DFT results

| compound | symmetry | system | functional | remark | volume per atom [Å³ per atom] | expt. |
|---|---|---|---|---|---|---|
| rutile (TiO<sub>2</sub>) | - | +1% uniaxial strain along [001] | PBEsol | - | 10.4 | unstrained TiO2 (P42/mnm): volume 10.39 Å³/atom (300 K, diffraction) |
| HgSO<sub>4</sub> | F-43m | - | PBE | - | 25.8 | HgSO4 (Pmn21): volume 12.65 Å³/atom (diffraction) |
| Al<sub>2</sub>NP | Pmn2<sub>1</sub> | - | PET-OMat-S (machine-learned potential) | - | 14.9 | - |
| VNiCu | Imm2 | +3% uniaxial strain along [001] | PBEsol | - | 11.5 | - |
| LaLuO<sub>3</sub> | P3m1 | - | MACE-MPA-0+D3(BJ) (machine-learned potential) | - | 14.3 | - |
| ScGaO3 | R32 | - | PBE | - | 11.1 | - |
| VW<sub>3</sub>Ge<sub>2</sub>Si<sub>6</sub> | Cm | -1% biaxial strain in the (100) plane | PET-OMat-S (machine-learned potential) | - | 13.7 | - |
| Sr2TiNbO6 | P4/mmm | - | r²SCAN | - | 12.6 | - |
| MgZn<sub>3</sub>O<sub>4</sub> | P3m1 | -1.5% biaxial strain in the (0001) plane | PET-MAD-S 1.6 (machine-learned potential) | - | 11.6 | - |
| Sb<sub>4</sub>S<sub>3</sub>Se<sub>3</sub> | Pm | -0.5% uniaxial strain along [010] | PET-MAD-S 1.6+D3(BJ) (machine-learned potential) | - | 26.1 | - |
| HfVMnOs | F-43m | - | PBE+rVV10L | - | 14.6 | - |
| InAl2P3 | P3m1 | at 6 GPa | MACE-MPA-0+D3(BJ) (machine-learned potential) | - | 20.6 | - |
| CaMg<sub>9</sub>Co<sub>2</sub> | P6/mmm | -1.6% uniaxial strain along [1-100] | CHGNet 0.3.0 (machine-learned potential) | - | 21.9 | - |
| TiGeO4 | F-43m | at 4.5 GPa | r²SCAN | - | 21.8 | - |
| CoAg<sub>2</sub>Cu | Ama2 | -1% uniaxial strain along [010] | SevenNet-l3i5 (machine-learned potential) | - | 14.9 | - |
| CoCu<sub>2</sub>Al | R-3m | - | PBE | - | 12.5 | - |
| MnP-type CrP | - | -4.5% biaxial strain in the (100) plane | RPBE | - | 11.8 | unstrained CrP (Pnma): volume 12.47 Å³/atom (diffraction) |
| PbV5Ge6 | P3m1 | - | PBE | doubtful: the cell's symmetry or starting geometry may have kept it from a lower structure | 21.7 | - |
| InS | R3m | at 1.5 GPa | PET-MAD-S 1.6+D3(BJ) (machine-learned potential) | - | 25.1 | InS (Pnnm) at ambient pressure: volume 23.29 Å³/atom (diffraction) |
| grattarolaite (Fe<sub>3</sub>PO<sub>7</sub>) | R3m | - | r²SCAN | not the ground state | 11.7 | volume 11.54 Å³/atom (diffraction) |
| Cd<sub>2</sub>PI | R3m | +1% uniaxial strain along [1-100] | PET-OMat-S (machine-learned potential) | - | 34.0 | - |
| CdZn<sub>3</sub>Te<sub>4</sub> | Amm2 | - | Stillinger-Weber (force field) | - | 29.7 | - |
| cubic HgF<sub>2</sub> | - | - | PET-OMAD-S (machine-learned potential) | - | 14.1 | volume 14.17 Å³/atom (diffraction) |
| MoCu<sub>5</sub> | R-3c | - | PBE | - | 12.7 | - |